r2SCANh run on KOH (space group P21/c, no. 14) finished: energy of formation = -1.4 eV per atom [experiment: KOH (P21/m): formation enthalpy = -424.8 kJ/mol (298 K)]
r2SCAN with spin-orbit coupling run on chalcopyrite CdSnP2 (space group I-42d), on the r2SCAN+rVV10 structure (remark: by independent particles and with the shift to HSE06's gap) finished: electronic permittivity = 9.92 [experiment: electronic permittivity = 10 (chalcopyrite)]
vdW-DF2 run on zhangpeishanite (BaClF) finished: energy of formation = -3.6 eV per atom
revPBE run on Bi2O2Se (space group I4/mmm, no. 139) finished: volume = 20 Å³ per atom [experiment: volume = 18.49 Å³/atom (diffraction)]
r2SCAN run on dimorphite (As4S3) finished: energy of formation = -0.1 eV per atom
PBE run on Na2MoO4 (space group Fd-3m, no. 227) finished: volume = 14 Å³ per atom [experiment: volume = 13.50 Å³/atom (298 K, diffraction)]
PBEsol run on Ni2ZrSn (space group Fm-3m) finished: energy of formation = -0.5 eV per atom
r2SCAN+D4 run on ZnB12O14(OH)10 (space group P21/c, no. 14) finished: energy of formation = -2.1 eV per atom
optB86b-vdW run on beta-brass (CuZn) (space group Pm-3m, no. 221) finished: lattice constant a = 2.937 Å [experiment: a = 2.959 Å (quoted from ICSD)]
revPBE run on SiP2O7 (space group Pa-3, no. 205) (remark: the highest polar mode's) finished: TO phonon at Γ = 1147 cm⁻¹
PBE+U run on CrCl2 (space group Pnnm) (remark: in its own antiferromagnetic order) finished: net moment = 0.0 μB per atom
HSEsol run on RbSc(SeO3)2 (space group P63mc, no. 186) finished: volume = 16 Å³ per atom [experiment: volume = 16.57 Å³/atom (298 K, diffraction)]
PBE+D3 run on AuCl3 (space group P21/c, no. 14) finished: energy of formation = -0.4 eV per atom [experiment: formation enthalpy = -118 kJ/mol (298 K)]
HSE06 run on beta-K2CrO4 (remark: the highest polar mode's) finished: TO phonon at Γ = 992 cm⁻¹
vdW-DF2 run on alpha-SnSe (space group Pnma) finished: bulk modulus = 18 GPa [experiment: bulk modulus = 31.1 GPa (alpha-SnSe, GeS type, orthorhombic Pnma, synchrotron powder XRD in DAC)]
B3LYP run on hexagonal LiIO3 finished: volume = 14 Å³ per atom [experiment: volume = 13.44 Å³/atom (diffraction)]
r2SCAN run on hexagonal Fe2P finished: isotropic shear modulus = 117 GPa, isotropic Young's modulus = 299 GPa, isotropic Poisson's ratio = 0.279, elastic constant C11 = 386 GPa, elastic constant C12 = 157 GPa, elastic constant C13 = 153 GPa
r2SCAN run on sphalerite-type CdTe finished: isotropic shear modulus = 14.1 GPa, isotropic Young's modulus = 37.8 GPa, isotropic Poisson's ratio = 0.344, elastic constant C11 = 51.5 GPa, elastic constant C12 = 34.7 GPa, elastic constant C13 = 34.7 GPa [experiment: shear modulus = 14 GPa (polycrystal, 298 K), Young's modulus = 37.3 GPa, Poisson's ratio = 0.41 (zincblende), C11 = 53.3 GPa (cubic, single crystal, 300 K, ultrasonic or resonance frequency), C12 = 36.5 GPa (single crystal, 293 K, ultrasonic)]
vdW-DF2 run on olivine-type LiNiPO4 (remark: in its own antiferromagnetic order) finished: net moment = 0.0 μB per atom
PBE0 run on Pd2HfIn (space group Fm-3m, no. 225) finished: lattice constant a = 6.552 Å [experiment: a = 6.534 Å (polycrystal, powder X-ray diffraction)]
r2SCANh run on α-MoO3 (space group Pnma, no. 62) (remark: without LO-TO splitting) finished: top optical phonon = 1086 cm⁻¹ [experiment: highest zone-centre phonon = 996 cm⁻¹ (298 K, b_u Mo-O stretch, infrared)]
r2SCAN with its own U and V run on EuBiW2O9 (space group Pnma, no. 62), r2SCAN-optimized structure finished: calculated band gap = 0.3 eV
PBE+U run on ilmenite FeTiO3 finished: bulk modulus = 162 GPa [experiment: bulk modulus = 170 GPa (ilmenite)]
PBE0 run on scheelite-type HfGeO4 finished: calculated band gap = 7.0 eV
HSE06 run on B2 RuAl finished: volume = 13 Å³ per atom [experiment: volume = 13.39 Å³/atom (diffraction)]
revPBE+D3 run on CdCr2Se4 spinel (remark: D3 may have made this false) finished: electronic permittivity = 12.2 [experiment: electronic permittivity = 9 (spinel, 79 K)]
revPBE run on AgI (space group F-43m) finished: lattice constant a = 6.747 Å [experiment: a = 6.473 Å (sphalerite, 298 K)]
HSEsol run on 1T-TiSe2 (space group P-3m1, no. 164) finished: isotropic shear modulus = 23.1 GPa, isotropic Young's modulus = 55.4 GPa, isotropic Poisson's ratio = 0.200, elastic constant C11 = 119 GPa, elastic constant C12 = 24.9 GPa, elastic constant C13 = 7.5 GPa [experiment: C11 = 120 GPa (trigonal, single crystal, inelastic neutron scattering), C12 = 42 GPa (trigonal, single crystal, inelastic neutron scattering)]
SCAN run on cubic Sc2O3 finished: elastic constant C33 = 291 GPa, elastic constant C44 = 92.0 GPa, elastic constant C66 = 92.0 GPa
r2SCAN run on Ga4SnS7 (space group Pc) finished: lattice constant a = 7.310 Å, lattice constant b = 6.420 Å, lattice constant c = 12.515 Å, cell angle β = 106.36 degrees [experiment: a = 7.269, b = 6.361, c = 12.408 Å (293 K, X-ray diffraction, on the paper's own axes)]
r2SCAN0 run on K3B6O10Br (space group R3m, no. 160) finished: calculated band gap = 7.8 eV
vdW-DF-cx run on cubic SrF2 (space group Fm-3m) (remark: without LO-TO splitting) finished: top optical phonon = 284 cm⁻¹ [experiment: highest zone-centre phonon = 383 cm⁻¹ (fluorite, 300 K)]